Computed values

Formula & Symmetry & Case & Theory & Theoretical Eg^dir [eV] & expt. \\
\hline
tetragonal TlCuSe (thallium copper selenide) & P4/nmm & two-dimensional structure, 2L & HSE12s & 1.437 & - \\
BaNCOI & Pnma & - & HSE12s & 5.639 & - \\
wolframite-type MgWO₄ & - & (0 0 1)-oriented surface, film thickness 7.4 Å & PBE0@PBE & 5.435 & bulk MgWO4 (P2/c): band gap 4.95 eV (77 K, excitation threshold of thermally stimulated luminescence) \\
tetragonal Ag₂AlBSe₄ & I4̄ & - & PBEsol+D3(BJ) & 1.291 & - \\
monoclinic Bi₃PS₃ & P2₁/m & (0 1 0)-oriented surface, film thickness 4.1 Å & PBEsol+D3(BJ) & 1.033 & - \\
orthorhombic Cs₂CaClI₃ & Immm & (0 1 0)-oriented surface, film thickness 9.1 Å & HSEsol & 4.409 & - \\
trigonal YAgS₂ (yttrium silver sulfide) & P3m1 & (112̄0)-oriented surface, film thickness 8.0 Å & HSE06 & 3.398 & - \\
ZrPt2S2Se4 & Cm & sheet, 2 layers & HSE06+D3 & 1.752 & - \\
tetragonal Ga₅As₄Sb & I4̄ & - & r2SCAN+D3(BJ)-ATM & 0.789 & - \\
orthorhombic RhAsS & Pca2₁ & (0 1 0)-oriented surface, film thickness 17.3 Å & r2SCAN & 0.454 & - \\
orthorhombic BeZnSe₂ (beryllium zinc selenide) & Pmn2₁ & (0 1 0)-oriented surface, film thickness 7.6 Å & HSE06 & 3.570 & - \\
tetragonal LiPdH (lithium palladium hydride) & P4/mmm & (1 1 0)-oriented surface, film thickness 3.9 Å & HSE06 & 0.347 & - \\
rutile SnO₂ & - & (1 0 1)-oriented surface, film thickness 10.7 Å & r2SCAN+SOC & 1.310 & SnO2 (P42/mnm): band gap 3.6 eV (n-type) \\
rhombohedral Pb₂SeTe & R3m & (112̄0)-oriented surface, film thickness 8.7 Å & HSEsol & 1.902 & bulk PbSe0.5Te0.5 (alloy, Fm-3m): band gap 0.3 eV (300 K, optical gap) \\
monoclinic MgHgS₂ (magnesium mercury sulfide) & Cm & (0 1 0)-oriented surface, film thickness 5.7 Å & HSE06 & 3.155 & - \\
tetragonal CaCu₂GeS₄ & I4̄2m & (1 0 0)-oriented surface, film thickness 11.6 Å & HSE06 & 2.393 & - \\